DFT results

At the DFT (PBEsol) level, rhombohedral TiSiC2 (space group R3m, no. 160) shows an E_f of -0.07 eV per atom.

At the DFT (r2SCAN) level, YPd2In (space group Fm-3m) (remark: doubtful: it includes the strain energy of another functional's geometry) shows an E_f of -0.87 eV per atom.

At the DFT (r2SCAN) level, β-Si3N4 (P63 before optimization) shows an E_f of -1.33 eV per atom. As measured, it has a formation enthalpy of -828 kJ/mol, or -1.226 eV/atom (powder, 298.15 K, fluorine combustion calorimetry).

According to DFT (PBEsol), WC-type MoC has an E_f of -0.22 eV per atom. Experimentally, MoC (P-6m2) has a formation enthalpy of -8.4 kJ/mol (simple hexagonal, 298 K).

At the PET-OMat-S+D3(BJ) (machine-learned potential) level, tetragonal YScN2 (space group P-4m2, no. 115) shows an E_f of -1.67 eV per atom.

At the DFT (PBEsol) level, cubic LiPt7 (space group Fm-3m, no. 225) shows an E_f of -0.25 eV per atom.

According to PET-OMat-S (machine-learned potential), half-Heusler ScNiSb has an E_f of -0.88 eV per atom.

At the MACE-MPA-0 (machine-learned potential) level, hexagonal LaPd2 (space group P6/mmm, no. 191) shows an E_f of -0.76 eV per atom.

At the DFT (r2SCAN) level, trigonal AgCuSn2 (space group P-3m1, no. 164) (remark: doubtful: it includes the strain energy of another functional's geometry) shows an E_f of 0.05 eV per atom.

According to DFT (PBE), cubic TiWRuNi (space group F-43m, no. 216) has an E_f of -0.10 eV per atom.

At the DFT-LDA level, trigonal PbTa2O6 (space group P-31m, no. 162) shows an E_f of -2.86 eV per atom.

At the LAK level, trigonal InGaAlN3 (space group P3m1, no. 156) shows an E_f of -0.71 eV per atom.

At the PET-OMAD-S (machine-learned potential) level, trigonal TiNbC (space group P3m1, no. 156) shows an E_f of -0.64 eV per atom.

According to DFT (r2SCAN), 2H-AgGaO2 (remark: doubtful: it includes the strain energy of another functional's geometry) has an E_f of -1.45 eV per atom.

According to rSCAN, hexagonal KSnSb (space group P6_3mc, no. 186) (remark: doubtful: it includes the strain energy of another functional's geometry) has an E_f of -0.41 eV per atom.

At the DFT (r2SCAN) level, tetragonal NbRu2Al (space group P4/mmm, no. 123) shows an E_f of -0.66 eV per atom.

According to DFT-LDA, Y3Tl2Zn (space group P-3m1) has an E_f of -0.45 eV per atom.

At the PET-OMAD-S (machine-learned potential) level, tetragonal Zr2NbCN2 (space group I4mm, no. 107) shows an E_f of -1.42 eV per atom.

At the PW91 level, cubic VW3 (space group Fm-3m, no. 225) shows an E_f of -0.09 eV per atom.

At the PET-MAD-S 1.6 (machine-learned potential) level, Heusler LiAg2Sn (space group Fm-3m, no. 225) shows an E_f of -0.20 eV per atom.

According to DFT-LDA, tetragonal In3P2As (space group I-4m2, no. 119) has an E_f of -0.20 eV per atom.

According to DFT (PBEsol), L12 PdPt3 has an E_f of -0.02 eV per atom.

According to PET-MAD-S 1.6 (machine-learned potential), tetragonal Ti2MoCN2 (space group I4/mmm, no. 139) has an E_f of -1.27 eV per atom.

At the PBE+rVV10L level, Ti2NbCN2 (space group I4mm) (remark: doubtful: it includes the strain energy of another functional's geometry) shows an E_f of -1.35 eV per atom.

At the DFT (r2SCAN) level, rhombohedral InAlO3 (space group R3m, no. 160) (remark: doubtful: it includes the strain energy of another functional's geometry) shows an E_f of -2.52 eV per atom.

According to DFT (PBE), SrSn2Si2 (space group P-3m1) has an E_f of -0.11 eV per atom.

According to DFT (PBEsol), TiSb2 (space group I4/mcm) has an E_f of -0.47 eV per atom.

At the RPBE level, tetragonal Nb2Si2CN (space group P4mm, no. 99) shows an E_f of -0.19 eV per atom.

At the DFT (PBEsol) level, zinc-blende CdSe shows an E_f of -0.56 eV per atom. Experimentally, CdSe (P63mc) has a formation enthalpy of -32.6 kcal/mol, or -0.707 eV/atom (300 K).

At the DFT (PBEsol) level, calcite-type ZnCO3 shows an E_f of -1.50 eV per atom. Experiment gives it a formation enthalpy of -810.7 kJ/mol (298 K).

According to DFT (PBE), NbVC2 (space group P-6m2) (remark: doubtful: it includes the strain energy of another functional's geometry) has an E_f of -0.37 eV per atom.

According to DFT (PBEsol), SbAlP2 (space group P3m1) has an E_f of -0.03 eV per atom.